DFT results

When MoO3 (molybdite, Pnma) is measured, the formation enthalpy is -1.931 eV/atom (298 K). r²SCAN gives MoO₃ (P31m, no. 157) a ΔEf of -2.06 eV per atom.
r²SCAN predicts that Sc₂Sn₇ (Immm, no. 71) has a ΔEf of -0.27 eV per atom.
r²SCAN gives ScRh₄Ir (C2/m, no. 12) a ΔEf of -0.39 eV per atom.
As measured, MoN (phase not stated) has a formation enthalpy of -70 kJ/mol. r²SCAN predicts that WC-type MoN (P6̄m2, no. 187) has a ΔEf of -0.39 eV per atom.
r2SCAN+rVV10 gives CsGa₂I₇ (C2, no. 5) a ΔEf of -0.84 eV per atom.
r²SCAN predicts that CaAl2Se4 (Cccm) has a ΔEf of -1.40 eV per atom.
r²SCAN predicts that Li₃RhAl₂ (P4/mmm, no. 123) has a ΔEf of -0.41 eV per atom.
r²SCAN gives Sr₅Ca₄C₉S₃ (P2₁, no. 4) a ΔEf of -0.81 eV per atom.
r²SCAN predicts that Be₄IBrF₆ (C2, no. 5) has a ΔEf of -2.82 eV per atom.
PBEsol predicts that KNaB2O4 (R3) has a ΔEf of -2.29 eV per atom.
r2SCAN+rVV10 predicts that NaTaTe₂ (P2₁/m, no. 11) has a ΔEf of -0.63 eV per atom.
r²SCAN predicts that LiBiTe₂ (Fdd2, no. 43) has a ΔEf of -0.57 eV per atom.
r²SCAN gives BaSrPt (R3m, no. 160) a ΔEf of -0.70 eV per atom.
Experimentally, ScNi (Pm-3m) has a formation enthalpy of -89.3 kJ/mol (give or take 0.024, by direct synthesis calorimetry). LDA gives ScNi (Cmcm, no. 63) a ΔEf of -0.51 eV per atom.
PBE gives V₃AsN (Cmcm, no. 63) a ΔEf of -0.76 eV per atom.
r²SCAN gives Sc2TiIr5B2 (P4/mbm) a ΔEf of -0.97 eV per atom.
r2SCAN+rVV10 gives LaAgCdP₂ (P3m1, no. 156) a ΔEf of -0.83 eV per atom.
r²SCAN gives OsIrAlB2 (P4/nmm) a ΔEf of -0.45 eV per atom.
PBEsol gives Ba₃Ga₃Si₂AsO₁₄ (P321, no. 150) a ΔEf of -2.49 eV per atom.
LDA predicts that Pt₅Sn₂Bi₄ (R3̄m, no. 166) has a ΔEf of -0.33 eV per atom.
r²SCAN gives ZnTi(BO₃)₂ (R3̄, no. 148) a ΔEf of -2.61 eV per atom.
r2SCAN+rVV10 gives AgWO₃(OH)·H₂O (P2₁, no. 4) a ΔEf of -1.41 eV per atom.
PBEsol gives CuNi₂InS₄ (I4̄2m, no. 121) a ΔEf of -0.40 eV per atom.
PBE predicts that Lu2BC2 (I4/mmm) has a ΔEf of -0.48 eV per atom.